Simulation summary

B4Al4NP7 (Cm) / SevenNet-0 (machine-learned potential) / heat of formation -0.2 eV atom⁻¹
calcium hydride chloride (P6_3/mmc) / DFT-PBEsol / heat of formation -1.5 eV atom⁻¹; vs experiment: CaHCl (P4/nmm): formation enthalpy -504.2 kJ/mol (at 298 K)
ordered Si0.5Sn0.5 (Pmm2) / PET-OMAD-S (machine-learned potential) / heat of formation 0.1 eV atom⁻¹
YSc4InN6 (Cm) / DFT (r2SCAN) / heat of formation -1.8 eV atom⁻¹
Al4NbC4 (P-3m1) / SevenNet-0 (machine-learned potential) / heat of formation -0.2 eV atom⁻¹
TaZr2C3 (I4/mmm) / PET-OMat-S (machine-learned potential) / heat of formation -0.8 eV atom⁻¹
BaTaTe3 (P6_3/mmc) / DFT-PBEsol / heat of formation -0.8 eV atom⁻¹
ZnFe2Se4 (Fd-3m), spins ferromagnetic / DFT-PBE / heat of formation -0.3 eV atom⁻¹
CdSrCuO3 (Imm2) / SevenNet-l3i5 (machine-learned potential) / heat of formation -1.4 eV atom⁻¹
niobium pentoxide (Pmmn) / DFT (r2SCAN) / heat of formation -2.9 eV atom⁻¹; vs experiment: Nb2O5 (phase not stated): formation enthalpy -1945.4 kJ/mol
MgCuO2 (P-6m2) / vdW-DF-cx / heat of formation -1.7 eV atom⁻¹
W3MoSe6Te2 (Pm) / SevenNet-l3i5+D3(BJ) (machine-learned potential) / heat of formation -0.5 eV atom⁻¹
Bi4O4TeSe (Cmmm) / MACE-MPA-0 (machine-learned potential) / heat of formation -1.1 eV atom⁻¹
Cd2AsCl (P3m1) / DFT-PBEsol / heat of formation -0.3 eV atom⁻¹
SnPt2S6 (P-3m1) / DFT (LDA) (remark: doubtful: it includes the strain energy of another functional's geometry) / heat of formation -0.5 eV atom⁻¹
Ga2Al3N4As (Imm2) / DFT-PBEsol / heat of formation -0.7 eV atom⁻¹
cubic calcium titanate / TPSS (remark: doubtful: it includes the strain energy of another functional's geometry) / heat of formation -3.2 eV atom⁻¹; vs experiment: CaTiO3 (orthorhombic perovskite, Pnma): formation enthalpy -1660.6 kJ/mol (298 K)
ordered WS1.25Se0.75 (Cm), Cm order with 35% unlike pairs / DFT (LDA) (remark: doubtful: it includes the strain energy of another functional's geometry) / heat of formation -0.9 eV atom⁻¹
SbGaN2 (P3m1) / DFT-PBE (remark: doubtful: it includes the strain energy of another functional's geometry) / heat of formation 0.3 eV atom⁻¹
GeZr2SiO8 (Imm2) / DFT-PBE / heat of formation -2.6 eV atom⁻¹
WReS3Te (P3m1) / DFT-PBE (remark: doubtful: it includes the strain energy of another functional's geometry) / heat of formation -0.3 eV atom⁻¹
Cd2Bi (P6/mmm) / MACE-MPA-0 (machine-learned potential) (remark: doubtful: it relaxed to a cell whose proportions differ from the given one's by over 8%) / heat of formation 0.1 eV atom⁻¹
rhombohedral barium titanate / DFT-PBEsol / heat of formation -3.2 eV atom⁻¹; vs experiment: BaTiO3 (P4mm): formation enthalpy -397.6 kcal/mol (298 K)
K2SnGeCl6 (Pm) / r²SCAN+D3(BJ) (remark: doubtful: it includes the strain energy of another functional's geometry) / heat of formation -1.6 eV atom⁻¹